When BaSrHf2O6 (space group P4/mmm) (+3% biaxial strain in the (110) plane) is calculated with GGA-PBEsol, the me* is 0.46 mₑ. We ran GGA-PBEsol on cubic strontium nickel tungstate (-0.8% biaxial strain parallel to (111)) and found that its largest local spin magnetic moment μ_spin is 1.604 μB, its strain energy is 1.546 meV/atom and its mean biaxial stress (tension positive) is -2.323 GPa. Experiment gives unstrained Sr2NiWO6 (tetragonal B-site ordered double perovskite, I4/m) an ordered moment of 1.9 μB (for Ni, 1.5 K, neutron powder diffraction). We ran GGA-PBEsol on tetragonal stannic oxide (SnO2) (space group P4_2/nmc) and found that its calculated electronic band gap is 0.93 eV. As measured, SnO2 (rutile, P42/mnm) has a band gap of 3.6 eV (direct, low temperature). We ran r²SCAN on a sheet of HfTaSe4 (hafnium tantalum selenide) (+2% in-plane uniaxial strain perpendicular to the shortest lattice vector) and found that its workfunction is 4.95 eV. We ran PBE+D3(BJ) on hexagonal GaBNAs (space group P-6m2) and found that its harmonic mean of the directional hole effective masses is 0.199 mₑ, its Hill-averaged shear modulus GH is 42.32 GPa, its VRH Young's modulus is 106.7 GPa, its elastic stiffness constant C11 is 378.8 GPa and its elastic stiffness constant C12 is 131.6 GPa. We ran PET-OMat-S (machine-learned potential) on trigonal HfMo2CN2 (space group P3m1) and found that its elastic stiffness constant C44 is 59.62 GPa, its Poisson's ratio (Voigt–Reuss–Hill average) is 0.359, its aggregate compressional wave velocity VP is 6.133 km/s, its polycrystalline shear wave velocity is 2.873 km/s and its θD^el is 435.1 K. We ran GGA-PBEsol on YCrO3 (space group Pnma) (-1% biaxial strain in the (100) plane) (remark: not the ground state) and found that its magnetic moment per atom is 0.60 Bohr magnetons per atom. We ran r²SCAN on orthorhombic TaNb2C3 (tantalum niobium carbide) (space group Immm) (-2.25% [001] uniaxial strain) and found that its largest Ta–ligand distance in the first coordination shell is 2.244 Å and its average lateral strain is 0.533 %.